Simulation summary

| Formula | Space group | Case | Method | Remark | Result | expt. |
|---|---|---|---|---|---|---|
| antifluorite Li2S | Fm-3m | - | PBEsol | - | Γ-point frequency of the computational cell's topmost phonon branch 509.2 cm⁻¹ | - |
| VMoC | I-4m2 | - | PET-MAD-S 1.6 (machine-learned potential) | without LO-TO splitting | maximum zone-center phonon frequency (no LO-TO splitting) 795 cm⁻¹ | - |
| W2IrPt | Pmm2 | - | PBEsol | without LO-TO splitting | maximum zone-center phonon frequency (no LO-TO splitting) 192 cm⁻¹ | - |
| NiS (nickel(II) sulfide) | P6_3/mmc | on the lattice of NiSe | PBE | - | density of electronic states g(E) within roughly 0.2 eV on either side of the Fermi level 0.881 states/eV per atom; Fermi velocity averaged over the Fermi surface 2.980 10⁵ m/s; maximum site-projected spin moment 0.000 μ_B | unstrained NiS (P63/mmc): ordered moment 1.66 μB (for Ni, 4.2 K, neutron powder diffraction) |
| MgPb3S4 | Pm-3m | - | MACE-MPA-0 (machine-learned potential) | - | G_Hill 25.46 GPa; E_VRH 65.86 GPa; Γ-point frequency of the computational cell's topmost phonon branch 150.5 cm⁻¹; Poisson's ratio from the Hill-averaged bulk and shear moduli 0.293; longitudinal acoustic velocity (polycrystalline average) 3.713 km/s; shear sound speed (polycrystalline) 2.009 km/s | - |
| chalcopyrite Ga2PAs | I-42d | - | PBEsol | without LO-TO splitting | maximum zone-center phonon frequency (no LO-TO splitting) 364 cm⁻¹ | - |
| Nb3W3Al2 | R32 | - | PET-OMAD-S (machine-learned potential) | - | stiffness matrix element C44 100.5 GPa; Poisson's ratio from the Hill-averaged bulk and shear moduli 0.304; longitudinal acoustic velocity (polycrystalline average) 5.176 km/s; shear sound speed (polycrystalline) 2.744 km/s; Debye temperature ΘD from the average sound velocity 362.0 K | - |
| antifluorite Li2Se | Fm-3m | at 4 GPa | HSEsol | - | calculated band-gap energy 3.64 eV | - |